* GaTi3Mg2O8 (R-3m, rhombohedral): GGA-PBEsol (remark: doubtful) average volume per atom 10.7 Å^3/atom
* Pt6Rh2CoSc3 (C2/m, monoclinic), -1.2% biaxial strain in the (001) plane: HSE average volume per atom 15.1 Å^3/atom
* AlZnNi4Ti2 (P-3m1, trigonal), -1.2% uniaxial strain along [1-100]: PET-OMat-S (machine-learned potential) average volume per atom 13.2 Å^3/atom
* alpha-N (Pa-3, cubic): HSE06+D3 (remark: doubtful: two programs disagree under rev-vdW-DF2) average volume per atom 21.3 Å^3/atom
* TiC (P63/mmc), at 4 GPa: r²SCAN average volume per atom 10.6 Å^3/atom [measured: TiC (Fm-3m) at ambient pressure: volume = 10.13 Å³/atom (diffraction)]
* Na2HgMnCl6 (R3), no spin: GGA-PBEsol average volume per atom 22.4 Å^3/atom
* C2H8N6NiS2 (P2_1/c, monoclinic), at 1 GPa: rVV10 average volume per atom 9.6 Å^3/atom [measured: C2H8N6NiS2 (P21/c) at ambient pressure: volume = 10.35 Å³/atom (293 K, diffraction)]
* BiSrPO6 (P312, trigonal): HSE average volume per atom 13.3 Å^3/atom
* D022 Al3V (I4/mmm, tetragonal): TPSS average volume per atom 14.5 Å^3/atom
* Hf3V4N7 (C2/m): MACE-MPA-0 (machine-learned potential) average volume per atom 10.3 Å^3/atom
* AgGaSe2 (Fdd2): r²SCAN average volume per atom 24.9 Å^3/atom [measured: AgGaSe2 (I-42d): volume = 24.42 Å³/atom (diffraction)]
* inverse spinel TiMg2O4 (Imma, orthorhombic): PET-MAD-S 1.6 (machine-learned potential) average volume per atom 10.7 Å^3/atom
* Mo3Ga2 (P4/mbm): LAK average volume per atom 15.8 Å^3/atom
* GaAl4PAs4 (R3m): GFN1-xTB (tight binding) average volume per atom 22.0 Å^3/atom
* CdPb3S3Se (R3m): GGA-PBEsol average volume per atom 24.7 Å^3/atom
* PdCo2Si2 (P3m1, trigonal): PET-OMat-S (machine-learned potential) average volume per atom 13.7 Å^3/atom
* Cd2Hg3Se5 (R3m): PET-MAD-S 1.6+D3(BJ) (machine-learned potential) average volume per atom 28.9 Å^3/atom
* Ge2CuS3 (P-3m1): GGA-PBEsol average volume per atom 16.7 Å^3/atom
* Al8W (I4/mmm, tetragonal), -1% biaxial strain in the (001) plane: LDA average volume per atom 15.2 Å^3/atom
* Ga5In3N7As (P3m1): rVV10 average volume per atom 14.9 Å^3/atom
* Hg4SSe2Te (I-42m, tetragonal): r²SCAN average volume per atom 30.1 Å^3/atom
* palmierite-type Ba3Nb2O8 (R-3m): HSE average volume per atom 17.5 Å^3/atom [measured: volume = 17.29 Å³/atom (diffraction)]
* Ti3Zr3C2N4 (Pmm2, orthorhombic), +2.4% uniaxial strain along [010]: PET-OMAD-S (machine-learned potential) average volume per atom 11.0 Å^3/atom
* SnMoTe4 (Cmc2_1, orthorhombic): rev-vdW-DF2 average volume per atom 28.6 Å^3/atom
* CaSnTeO6 (P312), +1% uniaxial strain along [1-100]: r²SCAN average volume per atom 13.5 Å^3/atom
* PtSn2VTe8 (P-3m1, trigonal): r2SCAN+rVV10 average volume per atom 28.9 Å^3/atom
* bcc In: LDA average volume per atom 24.6 Å^3/atom [measured: In (I4/mmm): volume = 26.02 Å³/atom (diffraction)]
* Hf4Ru5In (P4/mmm): optB88-vdW average volume per atom 17.0 Å^3/atom
* SnNb7 (I4/mmm, tetragonal): MACE-MPA-0 (machine-learned potential) average volume per atom 18.5 Å^3/atom
* Ag2SiS3 (Cc, monoclinic): PET-OMat-S (machine-learned potential) average volume per atom 21.7 Å^3/atom
* Ni4Mn2SiGe (P4/mmm, tetragonal): GGA-PBEsol average volume per atom 11.3 Å^3/atom
* PbAl2BaO6 (R-3, rhombohedral): GGA-PBEsol average volume per atom 14.8 Å^3/atom